Computed values

Task: estimate the DFT-PBE result for Ti$_{2}$SiGe (Pmmm) (biaxial ε$_{∥}$ = -1.5%, (001) plane).
Answer: volume 15 Å³/atom

Task: estimate the PET-OMAD-S+D3(BJ) (machine-learned potential) result for GeHf3O8 (P312).
Answer: volume 26 Å³/atom

Task: estimate the DFT-PBEsol result for GaAl3N4 (Cm) (+1.2% biaxial strain in the (001) plane).
Answer: volume 11 Å³/atom

Q: What does MACE-MPA-0 (machine-learned potential) give for Ba$_{2}$PbTi$_{3}$O$_{9}$ (P4/mmm)?
A: The volume is 13 Å³/atom.

Q: What does GFN1-xTB (tight binding) give for WMoS2Se2 (Pm) (-1% biaxial strain in the (001) plane)?
A: The volume is 18 Å³/atom.

Q: What does DFT (LDA) give for SnPbTe$_{2}$ (P4/nmm)?
A: The volume is 31 Å³/atom.

Task: estimate the TPSS result for GeSi$_{3}$C$_{3}$Sn (P3m1) (pressure: 12 GPa).
Answer: volume 13 Å³/atom

Q: What does PET-OMat-S (machine-learned potential) give for Co2AgCu2 (R-3m) (+1.2% biaxial strain in the (0001) plane)?
A: The volume is 13 Å³/atom.

Q: What does SevenNet-0 (machine-learned potential) give for CoNi$_{2}$Si$_{6}$ (Immm)?
A: The volume is 13 Å³/atom.

Q: What does DFT-PBE give for Hg$_{3}$PO$_{4}$Br (P2$_{1}$3)?
A: The volume is 16 Å³/atom.

Measurements on unstrained FeO (Fm-3m) find a volume of 10.12 Å³/atom (298 K, diffraction).
Q: What does DFT (LDA) give for B1 FeO (biaxial ε$_{∥}$ = +0.8%, (111) plane)?
A: The volume is 9 Å³/atom.

Measurements on PbTiO3 (P4mm) find a volume of 12.67 Å³/atom (158 K, diffraction).
Q: What does DFT-PBE give for PbTiO$_{3}$ (Amm2)?
A: The volume is 13 Å³/atom.

Q: What does DFT-PBEsol give for MnFe$_{2}$Pd$_{3}$Ni$_{6}$ (Pmm2)?
A: The volume is 12 Å³/atom.

Q: What does DFT-PBEsol give for Ba$_{2}$SnTiO$_{6}$ (P4/mmm) (ε_[100] = +0.5%, uniaxial)?
A: The volume is 13 Å³/atom.

Q: What does SevenNet-l3i5 (machine-learned potential) give for Sr$_{2}$H$_{2}$ClBr (P4mm)?
A: The volume is 21 Å³/atom.

Task: estimate the GFN1-xTB (tight binding) result for SnGe$_{3}$ (P-4m2).
Answer: volume 26 Å³/atom

Task: estimate the DFT (LDA) result for Sn5Ge3O8 (Cm) (at 0.5 GPa).
Answer: volume 15 Å³/atom

When Nb (Im-3m) is measured, the volume is 18.07 Å³/atom (diffraction).
Q: What does DFT (LDA) give for Nb (Im-3m)?
A: The volume is 17 Å³/atom.

Q: What does SevenNet-l3i5 (machine-learned potential) give for Fe3SSe2 (P3m1)?
A: The volume is 17 Å³/atom.

Task: estimate the DFT-PBEsol result for GeSi$_{7}$ (Cm).
Answer: volume 20 Å³/atom

Q: What does DFT-PBE give for NaLiB$_{2}$O$_{4}$ (I-4) (ε_[110] = -1.2%, uniaxial)?
A: The volume is 8 Å³/atom.

Task: estimate the PBE+D3(BJ) result for LiBiCl$_{4}$ (C2/m).
Answer: volume 25 Å³/atom

Q: What does MACE-MPA-0 (machine-learned potential) give for MgCd$_{3}$Zn$_{4}$O$_{8}$ (P3m1) (biaxial ε$_{∥}$ = -2%, (0001) plane)?
A: The volume is 14 Å³/atom.

Q: What does rigid-ion Morse (force field) give for SnGe$_{3}$O$_{8}$ (P2) (ε_[001] = -2%, uniaxial)?
A: The volume is 10 Å³/atom.

Q: What does PBE+D3(BJ) give for GeTe$_{2}$ (P3$_{2}$21)?
A: The volume is 31 Å³/atom.

Q: What does DFT-PBE give for AsFeNi$_{2}$O$_{6}$ (R3)?
A: The volume is 10 Å³/atom.

Q: What does PET-OMAD-S (machine-learned potential) give for Zr$_{2}$CN (R-3m) (ε_[11-20] = -2.25%, uniaxial)?
A: The volume is 12 Å³/atom.

When V (Im-3m) is measured, the volume is 13.78 Å³/atom (diffraction).
Q: What does DFT (LDA) give for V (Im-3m)?
A: The volume is 13 Å³/atom.

Q: What does PBE+U give for Ba$_{3}$SrCr$_{4}$O$_{12}$ (Pmmm)?
A: The volume is 12 Å³/atom.

Task: estimate the SevenNet-l3i5+D3(BJ) (machine-learned potential) result for HfSnS4 (P2/m) (+1.5% biaxial strain in the (100) plane).
Answer: volume 22 Å³/atom

Q: What does MACE-MPA-0 (machine-learned potential) give for CuZr (Cm) (biaxial ε$_{∥}$ = +2.4%, (100) plane)?
A: The volume is 18 Å³/atom.

Q: What does DFT-PBE give for Ag2In (Cm) (+2.4% biaxial strain in the (001) plane)?
A: The volume is 20 Å³/atom.